As measured, ZnAl2O4 (Fd-3m) has a highest zone-centre phonon of 758 cm⁻¹ (single crystal, Raman). GGA-PBEsol predicts that zinc aluminate (#63) (remark: without LO-TO splitting) has a highest Γ-point phonon frequency of 737 cm^-1.

r2SCAN meta-GGA predicts that TaRu2Ti (#225) (remark: without LO-TO splitting) has a highest Γ-point phonon frequency of 223 cm^-1.

r2SCAN meta-GGA predicts that Hf3TaCN3 (#221) (remark: without LO-TO splitting) has a highest Γ-point phonon frequency of 599 cm^-1.

r2SCAN meta-GGA gives Au2HgGeS2Te2 (#5) (in the Ag2HgGeS2Te2 lattice) (remark: without LO-TO splitting) a highest Γ-point phonon frequency of 354 cm^-1.

Measurements on SO2 (Aea2) find a highest zone-centre phonon of 1322 cm⁻¹ (infrared absorption). rVV10 predicts that sulfur dioxide (#4) (remark: without LO-TO splitting) has a highest Γ-point phonon frequency of 1224 cm^-1.

GGA-PBEsol gives ordered GaAs0.25Sb0.75 (#160) (remark: without LO-TO splitting) a highest Γ-point phonon frequency of 247 cm^-1.

r2SCAN meta-GGA predicts that Nb5Pb (#65) (remark: without LO-TO splitting) has a highest Γ-point phonon frequency of 233 cm^-1.

PET-OMat-S+D3(BJ) (machine-learned potential) predicts that ordered SrSe0.8Te0.2 (#71) (remark: without LO-TO splitting) has a highest Γ-point phonon frequency of 175 cm^-1.